First-principles data

Measurements on MnFeCoSi (F-43m) find a = 5.66 Å (powder XRD). With DFT (PBEsol), we obtain for MnFeCoSi [F-43m] a ρ of 7.751 g/cc, a nearest-neighbor distance averaged over all atoms of 2.396 Å, an a-axis length of 5.534 Å and an average Mn-site bond length (8 nearest neighbors) of 2.396 Å. Calculations on ZnGeSe3 [R-3] with HSE06+D3(BJ) yield a theoretical band gap of 0.63 eV.